formula  symmetry  system  experimental value  theory  remark  result
EuP2Zn2  #164  -  saturation moment per atom = 1.36 μB (trigonal CaAl2Si2-type, single crystal, 2 K, SQUID magnetisation isotherm)  PBEsol  -  net magnetization 1.40 μB/atom
Pd  Fm-3m  Pt substituting for Pd, 1 in 27  -  optB86b-vdW  doubtful: it includes the strain energy of another functional's geometry  substitution energy E_sub -0.12 eV
MoP  P-6m2  (11-20) surface, 8.0 Å film  -  PBEsol  -  WF 4.58 eV
AgCuIn4  #97  Cd_Ag, on 1 of 4 sublattice sites  -  rSCAN  doubtful: it includes the strain energy of another functional's geometry  substitution energy E_sub 0.37 eV
wolframite-type O4ScTa  -  -  -  r2SCAN  -  V/N 11.6 Å³/atom
IrNa4O4  #87  -  a = 7.184, c = 4.725 Å (tetragonal, 300 K, powder XRD)  PBEsol  -  cell length a 7.096 Å; length of lattice vector c 4.704 Å; ρ_calc 4.882 g/cm³; mean NN distance 2.083 Å; separation of the closest pair of atoms 1.910 Å
As2Ga3Sb  #44  -  -  HSE06@PBE  -  calculated Eg (direct) 0.806 eV
BiSb3Se3Te3  -  two-dimensional structure  -  HSE06  doubtful  ionization potential 5.81 eV
wurtzite CSi  -  -  volume = 10.34 Å³/atom (diffraction)  MACE-MPA-0+D3(BJ) (machine-learned potential)  -  V/N 10.4 Å³/atom
tetragonal Fe2B  I4/mcm  -  saturation moment per atom = 1.27 μB (0 K, absolute saturation)  LDA  -  net magnetization 0.94 μB/atom
CdI2-type I2Mg  -  -  volume = 34.18 Å³/atom (150 K, diffraction)  LDA  -  V/N 32.1 Å³/atom
Ga5AlP6  Pm  -  -  PET-OMat-S (machine-learned potential)  -  enthalpy of formation -0.46 eV per atom